Calculated properties

PBE run on CaF2 [Fm-3m, cubic], -1% (001) biaxial strain finished: calculated band gap = 7.16 eV; vs measured: unstrained CaF2 (fluorite, Fm-3m): band gap 12.0 eV
PBEsol run on Ge2HfO8Zr [I-4, tetragonal], -0.75% (001) biaxial strain finished: calculated band gap = 4.12 eV
LDA run on Se5TaV [Pm, monoclinic], P = 9 GPa finished: calculated band gap = 0.00 eV
HSE06 run on NaNbO3 [Pm-3m, cubic] finished: calculated band gap = 2.82 eV; vs measured: optical gap 3.29 eV (cubic, powder, polymerised gel synthesis, UV-visible absorption)
PBE0@PBE run on GeN4Si2 [Pm, monoclinic], +2.4% biaxial strain in (100), no Poisson relaxation finished: calculated band gap = 5.15 eV
HSE06 run on LaO6Pb2Ta [Pmm2, orthorhombic] finished: calculated band gap = 2.83 eV
HSE06@PBE run on tetragonal rutile O2Sn, +0.8% (001) biaxial strain finished: calculated band gap = 2.77 eV; vs measured: unstrained O2Sn (P42/mnm): band gap 3.6 eV (bulk)
HSE06@PBE run on AlGa2N3 [Cm, monoclinic] finished: calculated band gap = 3.75 eV; vs measured: AlGa2N3 (alloy, P63mc): band gap 4.09 eV (film, photoluminescence peak)